1. rhombohedral Tl2NiMn2O6 in R-3: r2SCAN+U shear modulus 23 GPa, Young's modulus 55 GPa
2. RbNa2FeO3 in Pnma: r2SCAN+U shear modulus 33 GPa, Young's modulus 83 GPa
3. cubic TiBe in Pm-3m: PBEsol shear modulus 80 GPa, Young's modulus 199 GPa
4. rhombohedral ZnMn3O7 in R-3: r²SCAN shear modulus 51 GPa, Young's modulus 134 GPa
5. NbV2O6 in P1: r²SCAN shear modulus 64 GPa, Young's modulus 169 GPa
6. Fe13Ge3 in Pm-3m: r²SCAN shear modulus 33 GPa, Young's modulus 91 GPa
7. orthorhombic CaZn2O3 in Imm2: r²SCAN shear modulus 25 GPa, Young's modulus 71 GPa
8. BaRh5P3 in Cmcm: r²SCAN shear modulus 63 GPa, Young's modulus 168 GPa
9. Pr12Ni6Tl in Im-3: r²SCAN shear modulus 17 GPa, Young's modulus 46 GPa
10. tetragonal VNi15Al4 in P4/mmm: r²SCAN shear modulus 107 GPa, Young's modulus 274 GPa
11. orthorhombic Cu2MgSiS4 in Pmn21: r²SCAN shear modulus 31 GPa, Young's modulus 83 GPa
12. ilmenite-type zinc tin trioxide: r²SCAN shear modulus 48 GPa, Young's modulus 131 GPa
13. cubic TaNi4Ir in F-43m: r²SCAN shear modulus 139 GPa, Young's modulus 356 GPa
14. tetragonal Na3PaF8 (sodium octafluoroprotactinate) in I4/mmm: r²SCAN shear modulus 24 GPa, Young's modulus 63 GPa
15. rock-salt ZrB in Fm-3m: r²SCAN shear modulus 84.9 GPa, Young's modulus 217 GPa
16. bismuthinite (Bi2S3) in Pnma: r2SCAN+rVV10 shear modulus 19 GPa, Young's modulus 49 GPa; vs observed: Young's modulus = 41.5 GPa